First-principles data

Task: estimate the r2SCAN+D3(BJ) result for triclinic C16H22Br6F2As2Sn (P-1, triclinic).
Answer: mean atomic volume 14 Å^3/atom

Task: estimate the r2SCAN result for orthorhombic InGa3Al2N6 (C222, orthorhombic) (under biaxial strain of -1% in the (001) plane).
Answer: a-axis lattice constant 4.493 angstrom, lattice parameter b 13.47 angstrom, unit-cell parameter c 4.586 angstrom, density 5.528 g cm⁻³, mean nearest-neighbour distance 1.929 angstrom and minimum first-shell distance around N 1.894 angstrom

Q: What does PBEsol give for tetragonal ordered Sn0.5Si6.5Pb (P-42m, tetragonal) (+2.4% equibiaxial strain in (001), other strain components zero)?
A: The strain energy is 13.56 meV/atom and the mean in-plane stress (negative in compression) is 3.786 GPa.

Task: estimate the r2SCAN+rVV10 result for tetragonal Pb3Cd2S5 (I4/mmm, tetragonal) (under biaxial strain of -0.75% in the (100) plane).
Answer: orientationally averaged effective hole mass (harmonic average) 0.240 m_e, strain energy 1.005 meV/atom and mean in-plane stress (negative in compression) -0.901 GPa

Q: What does PET-OMat-S (machine-learned potential) give for NbPt2 (Fd-3m) (on the lattice of NbNi2)?
A: The Hill shear modulus is 284.7 GPa, the Hill-averaged Young's modulus is 757.4 GPa, the elastic stiffness c11 is 1036 GPa, the elastic stiffness c12 is 596.5 GPa, the elastic stiffness c44 is 338.7 GPa and the Poisson's ratio (Hill) is 0.330.

Q: What does HSE06 give for monoclinic ordered IrI2.5Br0.5 (Cm, monoclinic) (remark: doubtful: it includes the strain energy of another functional's geometry)?
A: The E_f is -0.4 eV atom⁻¹.

Q: What does PET-OMat-S (machine-learned potential) give for trigonal HgCd7S6Se2 (P3m1, trigonal)?
A: The mean atomic volume is 27 Å^3/atom.

Q: What does MVS give for γ-N (at a pressure of 4 GPa)?
A: The average electron effective mass is 0.95 m_e.

Q: What does r2SCAN give for BeMg2Zn2SeTe4 (Cm)?
A: The average electron effective mass is 0.22 m_e.

Q: What does HSE06+BSE give for rhombohedral In2ZrBr6 (R-3, rhombohedral)?
A: The electron–hole binding energy of the lowest direct excitonic state is 0.584 eV and the photon energy of the first optically allowed exciton resonance is 2.465 eV.

Q: What does LDA give for cubic LiSe2 (Pa-3, cubic)?
A: The N(E) within ~0.4 eV of EF is 0.767 states/eV per atom.

Task: estimate the PET-OMAD-S (machine-learned potential) result for rhombohedral Nb6W (R-3, rhombohedral).
Answer: Hill shear modulus 29.00 GPa, Hill-averaged Young's modulus 82.11 GPa, elastic stiffness c11 199.2 GPa, elastic stiffness c12 142.1 GPa, elastic stiffness c13 146.2 GPa and elastic stiffness c33 192.0 GPa

Q: What does r2SCAN give for cubic Pb2CrReO6 (Fm-3m, cubic) (remark: doubtful)?
A: The magnetization M is 0.1 Bohr magnetons per atom.

Task: estimate the PET-OMAD-S (machine-learned potential) result for beta-brass (CuZn) (under biaxial strain of +0.75% in the (111) plane).
Answer: strain energy 1.170 meV/atom and mean in-plane stress (negative in compression) 2.001 GPa

Task: estimate the r2SCAN result for BaYb2NiO5 (Immm) (+1.5% uniaxial strain along [001]) (remark: 4f moments left out).
Answer: largest on-site spin moment 1.641 μB, strain energy 1.736 meV/atom and uniaxial stress (tension positive) 2.979 GPa

Q: What does PBEsol give for Al4NP2Sb (Amm2)?
A: The E_f is -0.4 eV atom⁻¹.

Task: estimate the PBEsol result for tetragonal TiAg (P4/mmm, tetragonal).
Answer: N(E) within ~0.4 eV of EF 1.187 states/eV per atom and ΔE relative to the R-3m configuration -70.38 meV/atom

Task: estimate the r2SCAN result for trigonal InGaAlN3 (P3m1, trigonal) (remark: doubtful).
Answer: orientationally averaged effective hole mass (harmonic average) 0.462 m_e

Q: What does r2SCAN+rVV10 give for WMo2Te6 (C2/m) (+2.4% biaxial strain in the (001) plane)?
A: The a-axis lattice constant is 15.03 angstrom, the lattice parameter b is 3.596 angstrom, the unit-cell parameter c is 10.65 angstrom, the density is 7.864 g cm⁻³, the mean nearest-neighbour distance is 2.685 angstrom and the minimum first-shell distance around Mo is 2.590 angstrom.

Q: What does r2SCAN+rVV10 give for monoclinic C6H16I2N2Pd (C2/c, monoclinic)?
A: The a-axis lattice constant is 7.849 angstrom, the lattice parameter b is 14.73 angstrom, the unit-cell parameter c is 10.39 angstrom, the density is 2.753 g cm⁻³, the mean nearest-neighbour distance is 1.271 angstrom and the conventional unit cell angle β is 106.9 deg.
In the lab, C6H16I2N2Pd (C2/c) shows a = 7.927, b = 14.691, c = 10.531 Å (single crystal, 100 K, single-crystal X-ray diffraction, on the paper's own axes).

Q: What does r2SCAN give for cubic Hf3Sn (Pm-3m, cubic)?
A: The elastic stiffness c44 is 90.41 GPa, the Poisson's ratio (Hill) is 0.292, the longitudinal acoustic velocity (polycrystalline average) is 3.919 km s⁻¹, the transverse acoustic velocity vT in polycrystalline form is 2.124 km s⁻¹ and the elastic Debye temperature θD is 254.0 K.

Task: estimate the r2SCAN-L result for FeB (Cmcm) (+1% uniaxial strain along [010]).
Answer: magnetization M 0.7 Bohr magnetons per atom
In experiments on unstrained FeB (Pnma), the saturation moment per atom is 0.549 μB (powder, magnetometry).

Task: estimate the r2SCAN+rVV10 result for β-SnS (Cmcm) (+0.8% uniaxial strain along [010]).
Answer: mean atomic volume 24 Å^3/atom
Experimentally, unstrained SnS (Pnma) has a volume of 24.31 Å³/atom (diffraction).

Task: estimate the HSEsol+SOC result for monoclinic Ba2Si3O8 (P2_1, monoclinic).
Answer: calculated direct gap Eg,dir 6.176 eV